First-principles data

ferberite (FeWO4) (P2/c), spins alternating (001) planes
functional: GGA-PBE
magnetic moment: 0.00 μB/atom

L10 PtCo, spin-polarized, FM
functional: AM05
magnetic moment: 1.14 μB/atom
experiment: PtCo (P4/mmm): net moment = 1.2 μB/atom

NiCo<sub>2</sub>Fe<sub>2</sub> (#107), shear strain of +2.4% between the [110] and [001] directions
functional: GGA-PBEsol
magnetic moment: 1.83 μB/atom

Fe<sub>5</sub>AgO<sub>8</sub> (#53)
functional: r²SCAN
magnetic moment: 0.36 μB/atom

SrPbRu2O6 (Fm-3m)
functional: GGA-PBE
remark: doubtful
magnetic moment: 0.36 μB/atom

Ir<sub>2</sub>Ag<sub>3</sub>LiO<sub>6</sub> (#12), -2% uniaxial strain parallel to [010]
functional: r²SCAN
magnetic moment: 0.17 μB/atom

KCrO2 (C2/m), +1% biaxial strain in the (100) plane
functional: GGA-PBEsol
magnetic moment: 0.00 μB/atom

V<sub>6</sub>Y<sub>6</sub>P<sub>17</sub> (#42)
functional: GGA-PBE
magnetic moment: 0.00 μB/atom

CsNaNiF4 (I4mm)
functional: vdW-DF-cx
magnetic moment: 0.29 μB/atom

MnFePtNi (Pmm2), +3% biaxial strain in the (010) plane
functional: GGA-PBE
remark: doubtful
magnetic moment: 0.00 μB/atom

TiBiO<sub>3</sub> (#99)
functional: LDA
magnetic moment: 0.00 μB/atom

BiFeNb (#216), lattice parameters set to NbFeSb values
functional: GGA-PBEsol
magnetic moment: 0.00 μB/atom

orthorhombic BaCaRu₂O₆ (Imm2)
functional: HSE
magnetic moment: 0.40 μB/atom

Fe3NiO4 (Pmmm), +2% biaxial strain in the (001) plane, other dimensions held
functional: LDA
remark: doubtful
magnetic moment: 1.74 μB/atom

Y2V2O3S3 (P-4m2)
functional: GGA-PBEsol
magnetic moment: 0.38 μB/atom

Sb2TiScO6 (Pmm2)
functional: RPBE
magnetic moment: 0.06 μB/atom

L21 Ni<sub>2</sub>MnGe, +1.5% uniaxial strain parallel to [001]
functional: optB88-vdW
magnetic moment: 0.93 μB/atom

Sm2TiAlO6 (P4/mmm), at 3 GPa
functional: GGA-PBE
magnetic moment: 1.10 μB/atom

Mn<sub>2</sub>P<sub>3</sub>O<sub>10</sub> (#11)
functional: r²SCAN
magnetic moment: 0.60 μB/atom

post-perovskite IrCaO<sub>3</sub>, under an applied pressure of 12 GPa
functional: GGA-PBEsol
remark: doubtful
magnetic moment: 0.08 μB/atom
experiment: IrCaO3 (Cmcm) at ambient pressure: saturation moment per atom = 0.008 μB (polycrystal, 5 K, SQUID magnetometry)

Ru<sub>2</sub>PbBaO<sub>6</sub> (#121)
functional: GGA-PBE
magnetic moment: 0.38 μB/atom

NiPd (#166), ε<sub>biax</sub> = +1.5% in the (0001) plane
functional: revTPSS
magnetic moment: 0.51 μB/atom

Pt<sub>2</sub>NiPdO<sub>6</sub> (#65)
functional: PBE+U
magnetic moment: 0.00 μB/atom

CoFeCa<sub>3</sub>O<sub>6</sub> (#167)
functional: PBE+U
magnetic moment: 0.82 μB/atom